Calculated properties

crystal; symmetry; case; functional; remark; result; expt.
WCaN2; I-42d, No. 122; -; r²SCAN; -; "density 7.51 g/cm³; energy above competing phases 453 meV/atom; cohesive energy 5.55 eV/atom; states at Fermi level 0.25 per eV per atom"; -
InTe; R3m; -; r2SCAN+rVV10; -; bulk modulus 23 GPa; InTe (I4/mcm): bulk modulus = 28.7 GPa (high-pressure diffraction)
WLu2O6; P2/c, No. 13; -; r2SCANh; -; "electronic permittivity 4.41; lowest optical vibration at Γ 68 cm⁻¹; highest vibration at Γ, with the longitudinal shift 881 cm⁻¹"; -
Ga5Mg2Ba2LiN8; P2/m, No. 10; -; r²SCAN; -; formation energy -0.72 eV per atom; -
Mn4NiMgSr2O12; C2/m, No. 12; temperature: 300; r²SCAN; without scattering by spins; "lattice thermal conductivity in its best direction at 300 K by the Boltzmann equation in r2SCAN 17.36 W/(m K); mean lattice thermal conductivity with one isotope of each element at 300 K by the Boltzmann equation in r2SCAN 13.45 W/(m K); lattice thermal conductivity along a at 300 K by the Boltzmann equation in r2SCAN 17.36 W/(m K); lattice thermal conductivity along b at 300 K by the Boltzmann equation in r2SCAN 16.73 W/(m K); lattice thermal conductivity along c at 300 K by the Boltzmann equation in r2SCAN 5.62 W/(m K)"; -
TiMnBi2O6; P1, No. 1; -; r2SCAN+U; -; volume 14.4 Å³ per atom; -
zirconium monosilicide (ZrSi); I41/amd, No. 141; -; r²SCAN; -; resistivity at 300 K of a square wire 8 nm wide in r2SCAN 41.4 μΩ cm; -
PtNiO3; C2/m, No. 12; -; Boltzmann equation in r2SCAN+U; without scattering by spins; "ratio of the best direction's lattice thermal conductivity to the worst's at 300 K by the Boltzmann equation in r2SCAN+U 2.83; lattice thermal conductivity in its worst direction at 300 K by the Boltzmann equation in r2SCAN+U 5.50 W/(m K); mean lattice thermal conductivity in r2SCAN+U at 300 K 11.3 W/(m K)"; -
PdBa4Sb2(100) surface; I-42d, No. 122; -; r2SCAN+rVV10; -; ionization potential 3.09 eV; -
Ru2LaSi2; I4/mmm, No. 139; -; r²SCAN; -; net magnetic moment 0.00 μB per atom; -
GdNbO3; Pca21; (010) surface; r²SCAN; may be polar; surface energy 1.92 J/m²; -
In5Ni3Zn2Li5O15; Cm, No. 8; -; HSE06; -; calculated band gap 2.89 eV; -
Ru3Ti3AsP2; P-6, No. 174; -; r2SCAN+rVV10; -; net magnetic moment 0.00 μB per atom; -
BaZnPbSb; I4/mmm; -; r2SCAN+rVV10; -; formation energy -0.59 eV per atom; -
Pd2Fe3; P4/mmm, No. 123; -; r²SCAN; -; volume 13.3 Å³ per atom; -
KTiO10N3; P21, No. 4; -; at 0 K, r2SCAN+rVV10; -; "largest clamped Pockels coefficient r 34.89 pm/V; largest clamped n³r 163.0 pm/V; clamped n³r over the permittivity along the field in the best direction 17.25 pm/V"; -